Computed values

PBEsol run on ZnHg3Te4 (space group P-43m) finished: V/N = 32.7 Å3/atom
GFN1-xTB (tight binding) run on ordered NiSi0.75Ge0.25 (space group No. 6), uniaxial [100] strain of +1% (remark: doubtful: it relaxed to a cell whose proportions differ from the given one's by over 8%) finished: V/N = 13.8 Å3/atom
PBEsol run on Fe2IrGa (space group No. 225) finished: V/N = 12.6 Å3/atom
CHGNet 0.3.0 (machine-learned potential) run on ZrBeSi (space group No. 194), under biaxial strain of +0.75% in the (10-10) plane finished: V/N = 14.9 Å3/atom
LDA run on ZrO2 (space group No. 137) finished: V/N = 10.8 Å3/atom [lab value: volume = 11.16 Å³/atom (diffraction)]
PET-OMAD-S (machine-learned potential) run on Li2TaSbO6 (space group No. 146), under biaxial strain of -1% in the (0001) plane finished: V/N = 10.3 Å3/atom
PET-MAD-S 1.6+D3(BJ) (machine-learned potential) run on ordered In0.75Ga0.25Te0.5Se0.5 (space group No. 8), uniaxial [100] strain of -1.5% finished: V/N = 31.2 Å3/atom
PBE run on ordered LiTa0.5Nb0.5O3 (space group No. 148), uniaxial [11-20] strain of -1.5% finished: V/N = 10.8 Å3/atom
PET-OMAD-S+D3(BJ) (machine-learned potential) run on InGaAlP3 (space group No. 8) finished: V/N = 21.3 Å3/atom
PBE run on EuMg2Sb2 (space group No. 164), at p = 6 GPa finished: V/N = 26.3 Å3/atom [lab value: EuMg2Sb2 (P-3m1) at ambient pressure: volume = 29.49 Å³/atom (diffraction)]
PBEsol run on TiCo2Al (space group P4/mmm), -1.6% uniaxial strain along [001] finished: V/N = 12.0 Å3/atom
r2SCAN run on α-LiAlO2 finished: V/N = 8.0 Å3/atom [lab value: LiAlO2 (P41212): volume = 10.52 Å³/atom (diffraction)]